{"compound": "lanthanum yttrium scandium oxide (LaY2ScO6)", "space_group": "#146", "system": "-1% axial strain in the [11-20] direction", "method": "DFT-PBE", "lattice constant c [Å]": 14.85, "density ρ [g/cc]": 5.267, "average nearest-neighbor distance [Å]": 2.186, "shortest O nearest-neighbour distance [Å]": 2.101, "longest O bond length in the first coordination shell [Å]": 2.617, "average Poisson strain [%]": 0.364}
{"compound": "BiVO4", "space_group": "P4/nbm", "system": "+1.6% uniaxial strain along [100]", "experiment": "unstrained BiVO4 (pucherite, Pbcn): density = 6.57 g/cm³", "method": "DFT-PBEsol", "lattice constant c [Å]": 4.772, "density ρ [g/cc]": 7.147, "average nearest-neighbor distance [Å]": 1.848, "shortest Bi nearest-neighbour distance [Å]": 2.431, "longest Bi bond length in the first coordination shell [Å]": 2.470, "average Poisson strain [%]": -0.503}
{"compound": "Ru-Rh-Al compound Ru3Rh2Al5", "space_group": "#123", "system": "under biaxial strain of -1% in the (100) plane", "method": "DFT-PBEsol", "lattice constant c [Å]": 14.73, "density ρ [g/cc]": 8.226, "average nearest-neighbor distance [Å]": 2.556, "shortest Rh nearest-neighbour distance [Å]": 2.585, "longest Rh bond length in the first coordination shell [Å]": 2.585, "(100) out-of-plane strain [%]": 0.886}
{"compound": "hexagonal indium nitride", "system": "under biaxial strain of -2.25% in the (10-10) plane", "experiment": "unstrained InN (wurtzite, P63mc): a = 3.54, c = 5.74 Å, density = 6.78 g/cm³", "method": "DFT-PBE", "lattice constant c [Å]": 5.647, "density ρ [g/cc]": 6.875, "average nearest-neighbor distance [Å]": 2.161, "shortest N nearest-neighbour distance [Å]": 2.161, "longest N bond length in the first coordination shell [Å]": 2.167, "(10-10) out-of-plane strain [%]": 1.985}
{"compound": "barium copper oxide (BaCu3O4)", "space_group": "#65", "experiment": "c = 3.92 Å (X-ray diffraction, on the paper's own axes)", "method": "DFT (LDA)", "remark": "doubtful", "lattice constant c [Å]": 3.911}
{"compound": "gamma-indium monoselenide", "space_group": "#160", "system": "+1% axial strain in the [11-20] direction", "experiment": "unstrained InSe (rhombohedral, R3m): density = 5.53 g/cm³; unstrained InSe (γ-3R, R3m): a = 4, c = 24.946 Å (single crystal)", "method": "PBE+D3(BJ)", "lattice constant c [Å]": 24.84, "density ρ [g/cc]": 5.465, "average nearest-neighbor distance [Å]": 2.662, "shortest In nearest-neighbour distance [Å]": 2.661, "longest In bond length in the first coordination shell [Å]": 2.794, "average Poisson strain [%]": -0.288}
{"compound": "hafnium germanate", "space_group": "#88", "experiment": "c = 10.5 Å (scheelite, X-ray diffraction)", "method": "DFT-PBE", "remark": "doubtful", "lattice constant c [Å]": 10.62, "average of the 8 shortest interatomic distances from the Hf site [Å]": 2.210}
{"compound": "tungsten rhenium selenide (WReSe4)", "space_group": "#187", "method": "PBE+D3(BJ)", "remark": "doubtful", "lattice constant c [Å]": 12.67}
{"compound": "alumina", "space_group": "#166", "method": "DFT-PBE", "remark": "doubtful", "lattice constant c [Å]": 12.49}
{"compound": "Zr2CS2", "space_group": "#139", "method": "r2SCAN+D3(BJ)", "remark": "doubtful", "lattice constant c [Å]": 10.74}
{"compound": "tetragonal barium titanate", "space_group": "#99", "system": "under biaxial strain of -1.5% in the (001) plane", "experiment": "unstrained BaTiO3 (tetragonal perovskite, P4mm): a = 3.99, c = 4.04 Å", "method": "DFT-PBEsol", "remark": "doubtful", "lattice constant c [Å]": 4.124, "(001) out-of-plane strain [%]": 2.160}
{"compound": "KAg2PS4", "space_group": "#121", "system": "under biaxial strain of +3% in the (100) plane", "experiment": "unstrained KAg2PS4 (I-42m): a = 6.647, c = 8.169 Å (diffraction)", "method": "DFT-PBEsol", "lattice constant c [Å]": 8.526, "density ρ [g/cc]": 3.822, "average nearest-neighbor distance [Å]": 2.307, "shortest Ag nearest-neighbour distance [Å]": 2.501, "longest Ag bond length in the first coordination shell [Å]": 2.621, "(100) out-of-plane strain [%]": -3.139}
{"compound": "Sr-Hf-Cu compound SrHfCu10", "space_group": "#191", "system": "under biaxial strain of +0.75% in the (10-10) plane", "method": "DFT-PBEsol", "lattice constant c [Å]": 8.119, "density ρ [g/cc]": 8.750, "average nearest-neighbor distance [Å]": 2.518, "shortest Hf nearest-neighbour distance [Å]": 2.826, "longest Hf bond length in the first coordination shell [Å]": 3.184}
{"compound": "infinite-layer CaCoO2", "space_group": "#123", "system": "+2% axial strain in the [100] direction", "method": "DFT-PBE", "lattice constant c [Å]": 3.232, "density ρ [g/cc]": 4.608, "average nearest-neighbor distance [Å]": 2.047, "shortest O nearest-neighbour distance [Å]": 1.883, "longest O bond length in the first coordination shell [Å]": 1.940, "average Poisson strain [%]": -0.662}
{"compound": "silicon carbide", "space_group": "#156", "system": "under biaxial strain of -3% in the (10-10) plane", "experiment": "unstrained SiC (4H, P63mc): density = 3.21 g/cm³", "method": "DFT-PBE", "lattice constant c [Å]": 12.30, "density ρ [g/cc]": 3.318, "average nearest-neighbor distance [Å]": 1.859, "shortest Si nearest-neighbour distance [Å]": 1.857, "longest Si bond length in the first coordination shell [Å]": 1.888, "(10-10) out-of-plane strain [%]": 1.097}
{"compound": "ordered MnS0.5Se0.5", "space_group": "#156", "system": "under biaxial strain of +1.6% in the (10-10) plane", "method": "DFT-PBEsol", "remark": "not the ground state", "lattice constant c [Å]": 6.642, "density ρ [g/cc]": 3.952, "average nearest-neighbor distance [Å]": 2.436, "shortest Mn nearest-neighbour distance [Å]": 2.406, "longest Mn bond length in the first coordination shell [Å]": 2.555, "(10-10) out-of-plane strain [%]": -1.881}